First-principles data

[WC] orthorhombic Sr2Ge (Pnma), on the lattice of Sr2Si: electron effective mass m* = 0.16 m₀
[GGA-PBEsol] Cd₄OS₃ (Pmn2₁, no. 31): electron effective mass m* = 0.09 m₀
[GGA-PBEsol] CaGeAs2O8 (C2/m): electron effective mass m* = 0.44 m₀
[r²SCAN] Al₃InSbAs₃ (P3m1, no. 156), +2% biaxial strain in the (0001) plane: electron effective mass m* = 0.12 m₀
[r²SCAN] Ta₂O₅ (C2/m, no. 12), +2.4% uniaxial strain along [001] (remark: doubtful: it relaxed to a cell whose proportions differ from the given one's by over 8%): electron effective mass m* = 0.76 m₀
[GGA-PBEsol] RbKCs₂Se₆ (Cm, no. 8): electron effective mass m* = 0.53 m₀
[LDA] HfAgScS₄ (Imma, no. 74): electron effective mass m* = 0.25 m₀
[r2SCAN+D3(BJ)] cinnabar (HgS) (P3221), at 2 GPa (remark: doubtful: two programs disagree under rev-vdW-DF2): electron effective mass m* = 0.53 m₀ [expt.: HgS (β, F-43m) at ambient pressure: electron mass 0.028 m_e]
[TASK] Cs4Cu2PSb (Amm2): electron effective mass m* = 0.49 m₀
[r²SCAN] Ga₄Au₃AgO₈ (R3̄m, no. 166): electron effective mass m* = 0.51 m₀
[r²SCAN] Al3GaN3P (Cm): electron effective mass m* = 0.25 m₀
[r²SCAN] Pb3Ti2O5F4 (I4/mmm): electron effective mass m* = 0.67 m₀
[GGA-PBEsol] AgLi₃Sr₄Te₄F₄ (I4̄2m, no. 121), -3% uniaxial strain along [110], other dimensions held: electron effective mass m* = 0.33 m₀
[r²SCAN] ZnPb₂SSe₂ (Cmc2₁, no. 36): electron effective mass m* = 0.28 m₀
[r²SCAN] Al₃CuAs₂S₂ (P4̄m2, no. 115) (remark: doubtful): electron effective mass m* = 0.33 m₀
[PBEsol+D3] C₂₁H₁₂OSe₂ (P2/c, no. 13) (remark: doubtful): electron effective mass m* = 3.00 m₀
[r²SCAN] r-BN (R3m), at 1.5 GPa: electron effective mass m* = 0.48 m₀
[LDA] CH₃N₃O₂S (P1̄, no. 2): electron effective mass m* = 5.00 m₀
[LDA] C₂As₂F₁₂N₂Te₄ (P2₁/c, no. 14), at 4 GPa: electron effective mass m* = 0.98 m₀
[LDA] Al₄S₄SeTe (C2/m, no. 12): electron effective mass m* = 0.37 m₀
[r²SCAN] Tl₂CaI₄ (C2/m, no. 12): electron effective mass m* = 0.47 m₀
[HSE] Ge₂SeTe, ultrathin sheet, +3% uniaxial strain along a shortest lattice vector: electron effective mass m* = 0.10 m₀
[r2SCAN+rVV10] Sn₂MgI₆ (C2/m, no. 12): electron effective mass m* = 0.44 m₀
[LDA (VWN)] SnCaO₂ (Pmmn, no. 59): electron effective mass m* = 0.43 m₀
[rev-vdW-DF2] Al₄Ga₄Te₃SeS₄ (P3m1, no. 156), -3% uniaxial strain along [11-20] (remark: doubtful): electron effective mass m* = 0.48 m₀
[rSCAN] AlLiMg₂Te₄ (I4̄2m, no. 121): electron effective mass m* = 0.42 m₀
[r2SCAN+D3(BJ)] Al₂Ga₆Se₅S₃ (P3m1, no. 156): electron effective mass m* = 0.67 m₀
[GGA-PBEsol] Zn₂CaCs₂S₄ (C2/m, no. 12), +2% uniaxial strain along [010], other dimensions held: electron effective mass m* = 0.28 m₀
[TM] Ta3V3N10 (Amm2) (remark: doubtful): electron effective mass m* = 0.61 m₀
[r²SCAN] ScLuO₃ (R3m, no. 160): electron effective mass m* = 0.90 m₀
[PBEsol+U] SnMgLi₂S₄ (Pc, no. 7): electron effective mass m* = 0.41 m₀
[GGA-PBEsol] hexagonal diamond Si (P63/mmc), +2.25% shear strain between [11-20] and [0001] (remark: doubtful: the gap is so narrow that the bands may be inverted): electron effective mass m* = 0.27 m₀ [expt.: unstrained Si (Fd-3m): electron mass 0.26 mₑ (a conductivity mass)]